PBEsol predicts that a neutral vacant N site (Va_{N}) in WN (P6₃/mmc) (32-atom supercell, N-rich conditions) has a defect formation energy of 1.44 eV.
r2SCAN gives a free-standing 2D crystal of ordered Hf₀.₇₅Ti₀.₂₅S₂ an ionization potential of 6.59 eV.
r2SCAN+rVV10 gives a neutral Li interstitial (Liᵢ) in orthorhombic SrH₂ (24-atom supercell, H-rich conditions) (remark: doubtful: it includes the strain energy of another functional's geometry) a defect formation energy of 1.81 eV.
PBE predicts that H at the O position (H_{O}) in CsOs₂O₆ (I4₁/amd) (1 in every 24 substituted) (remark: doubtful: it includes the strain energy of another functional's geometry) has a substitution energy of 2.17 eV.
rev-vdW-DF2 predicts that the (0001) face of CrSi2-type TaGe₂ (11.2-Å-thick slab) (remark: doubtful: it includes the strain energy of another functional's geometry) has a surface energy of 1.97 J/m².
r2SCAN gives beta-Si3N4 (P63/m) a mean electronic relative permittivity of 4.004, a long-wavelength refractive index (mean over directions) of 2.001 and a birefringence (extraordinary less ordinary index) of 0.021. In the lab, it shows an electronic permittivity of 4 and a refractive index of 2.05 (β, at 589 nm, least principal value, depends strongly on additives or impurities).
HSE06 gives a (001) film of Sc2InN3 (about 10 Å thick ({110} on the underlying cubic axes), with Al for the outermost Sc) a calculated band gap of 0.98 eV.
HSE06@PBE gives the (010) surface of orthorhombic MgSiN2 (Pna21) (6.5 Å film) a calculated smallest direct gap of 4.263 eV. When MgSiN2 (Pna21) is measured, the smallest direct gap is 6.35 eV (film, optical transmittance).
PBEsol predicts that the (112̄0) face of KLuF₄ (R3̄m) (7.8-Å-thick slab) has a surface energy of 0.36 J/m².
TPSS predicts that C at the N position (C_{N}) in Ca₂N (R3̄m) (25% C doping) has a density of states within about 0.4 eV of the Fermi level of 0.400 states/eV per atom.
PBE+D3(BJ) gives a free-standing 2D crystal of YBiTe₃ (R3m) (1-layer-thick film) (remark: doubtful) an electron affinity of 4.78 eV.
PBEsol predicts that rock-salt PbSe (Fm-3m) has a volume of 28.3 Å³ per atom. Measurements on it find a volume of 28.71 Å³/atom (diffraction).